Task: estimate the DFT-PBEsol result for monoclinic In4PO4I (C2/m, No. 12).
Answer: DOS near EF (about ±0.2 eV) 0.330 states/eV per atom

Task: estimate the DFT-r2SCAN result for tetragonal BiNa (P4/mmm, No. 123).
Answer: DOS near EF (about ±0.2 eV) 0.356 states/eV per atom and mean Fermi speed 10.94 10⁵ m/s

Q: What does DFT-PBE give for monoclinic CuTa (C2/m, No. 12) (-1.5% uniaxial strain along [100])?
A: The DOS near EF (about ±0.2 eV) is 0.734 states/eV per atom.

Task: estimate the DFT (LDA) result for MoC (P63/mmc).
Answer: DOS near EF (about ±0.2 eV) 0.357 states/eV per atom

Q: What does r2SCAN+rVV10 give for hexagonal TaSe2 (P63/mmc, No. 194) (at 2 GPa)?
A: The DOS near EF (about ±0.2 eV) is 0.764 states/eV per atom.

Q: What does DFT-PBEsol give for cubic ZrN?
A: The DOS near EF (about ±0.2 eV) is 0.324 states/eV per atom, the mean Fermi speed is 10.42 10⁵ m/s, the VRH shear modulus G is 157.9 GPa, the VRH Young's modulus is 396.4 GPa, the elastic stiffness c11 is 583.4 GPa and the elastic stiffness c12 is 113.5 GPa.
In experiments on it, the shear modulus is 157 GPa (cubic rocksalt), the Young's modulus is 500 GPa (cubic), the C11 is 471 GPa (295 K, neutron scattering) and the C12 is 88 GPa (295 K, neutron scattering).

Q: What does DFT-r2SCAN give for monoclinic MoWNb2 (P2/m, No. 10) (-2.4% biaxial strain in the (100) plane)?
A: The DOS near EF (about ±0.2 eV) is 0.612 states/eV per atom, the mean Fermi speed is 6.551 10⁵ m/s, the elastic strain energy is 14.89 meV per atom and the direction-averaged in-plane stress σip (positive for tension) is -6.104 GPa.

Task: estimate the DFT-r2SCAN result for tetragonal WHfTe8 (P422, No. 89).
Answer: DOS near EF (about ±0.2 eV) 0.289 states/eV per atom